r2SCAN predicts that monoclinic Ga2 O9 Ti4 in C2/c has a volume per atom of 12.5 Å³/atom.
r2SCAN predicts that Ni4ZnGa3 in Cmmm has a volume per atom of 11.8 Å³/atom.
r2SCAN+rVV10 predicts that tetragonal Cu1 Li1 S4 Sn1 Zn1 in I4̄ has a volume per atom of 20.1 Å³/atom.
r2SCAN predicts that orthorhombic K2 O5 Th2 in Pnna has a volume per atom of 19.7 Å³/atom.
r2SCAN gives tetragonal SiS₂ (silicon disulfide) in I4₁/acd a volume per atom of 23.8 Å³/atom. Measurements on SiS2 (I-42d) find a volume of 21.34 Å³/atom (diffraction).
HSE06+D3 predicts that tetragonal Bi1 O4 Y1 in I4₁/a has a volume per atom of 12.8 Å³/atom.
r2SCAN+rVV10 predicts that tetragonal O3 Ra1 Ti1 in P4mm has a volume per atom of 13.6 Å³/atom.
r2SCAN gives orthorhombic Au1 Gd1 O3 in Pbcm a volume per atom of 13.8 Å³/atom.
r2SCAN predicts that trigonal O6 Pb1 Sb1 Tl1 in P312 has a volume per atom of 13.4 Å³/atom.
r2SCAN+rVV10 predicts that monoclinic Al1 Ga2 Rb3 Te6 in C2/c has a volume per atom of 37.3 Å³/atom.
r2SCAN predicts that LaMgGe in P4/nmm has a volume per atom of 24.8 Å³/atom.
r2SCAN predicts that CuTi31N32 in Pm-3m (no spin) has a volume per atom of 9.5 Å³/atom.